Computed values

Calculations on layered lithium cobalt oxide with PBE yield a formation enthalpy of -1.48 eV per atom. Experiment gives LiCoO2 (R-3m) a formation enthalpy of -678.1 kJ/mol (powder, 298 K, high-temperature oxide melt drop solution calorimetry).